Calculated properties

1. CeCdAsO [P4/nmm]: r²SCAN band gap pressure coefficient -54.1 meV/GPa, calculated band-gap deformation potential dE_g/d ln V 3.56 eV, calculated rate of change of the minimum vertical gap with the natural logarithm of volume 3.22 eV, logarithmic volume derivative of the magnetic moment 0.19, B 65.8 GPa
2. sodium iron arsenide (NaFeAs) [P4/nmm, no. 129]: r²SCAN band gap pressure coefficient -33.7 meV/GPa, calculated band-gap deformation potential dE_g/d ln V 1.58 eV, calculated rate of change of the minimum vertical gap with the natural logarithm of volume 1.96 eV, logarithmic volume derivative of the magnetic moment 0.33, B 46.8 GPa; vs expt.: bulk modulus 52.3 GPa (powder, synchrotron X-ray diffraction below 2.1 GPa)
3. C16H20S2Si2 [P2_1/c, no. 14]: r2SCAN+rVV10 band gap pressure coefficient -94.2 meV/GPa, calculated band-gap deformation potential dE_g/d ln V 0.89 eV, calculated rate of change of the minimum vertical gap with the natural logarithm of volume 0.56 eV, B 9.5 GPa
4. InSiP3 [Pnma, no. 62]: r²SCAN band gap pressure coefficient -19.6 meV/GPa, calculated band-gap deformation potential dE_g/d ln V 1.44 eV, calculated rate of change of the minimum vertical gap with the natural logarithm of volume -1.53 eV, B 73.4 GPa